Simulation summary

With DFT-LDA, we obtain for Gd3Ga5O12 (space group Ia-3d) a c33 of 293 GPa, a c44 of 87.3 GPa and a c66 of 87.3 GPa. Experiment gives Gd3Ga5O12 (Ia-3d) a C44 of 90.4 GPa (garnet).
With HSE06+D3, we obtain for rhombohedral GaF₃ a unit-cell parameter a of 4.964 Å and a lattice parameter c of 13.092 Å. Experiment gives it a = 5.012, c = 12.99 Å (293 K, diffraction).
Calculations on orthorhombic WBi₂O₆ (space group Pca2₁) with r²SCAN yield an E_form of -1.84 eV per atom. When it is measured, the formation enthalpy is -1441 kJ/mol (oxide-melt solution calorimetry).
Calculations on B2 MgY (space group Pm3̄m) with rev-vdW-DF2 yield a c33 of 52.2 GPa, a c44 of 39.0 GPa and a c66 of 39.0 GPa. Experiment gives it a C44 of 39 GPa.
With r²SCAN, we obtain for Fe2SiO4 (space group Pnma) an incompressibility of 140 GPa. Experiment gives Fe2SiO4 (Pnma) a bulk modulus of 135.1 GPa (fayalite, 298 K, isothermal).
Calculations on NaInTe2 (space group I4/mcm) (on the r2SCAN+rVV10 structure) with G0W0@HSE06 yield a computed VBM–CBM gap of 1.79 eV.
With r²SCAN+D3, we obtain for rutile FeF₂ (remark: D3 may have made this false) a c33 of 188 GPa, a c44 of 36.3 GPa and a c66 of 83.7 GPa. Measurements on it find a C33 of 184 GPa (1.5 K).
Calculations on 1T-CrTe₂ (space group P3̄m1) with HSE06+D3 (remark: D3 may have made this false; in its own antiferromagnetic order) yield a total magnetic moment per atom of 0.00 Bohr magnetons per atom. In experiments on it, the saturation moment per atom is 0.7 μB (magnetisation).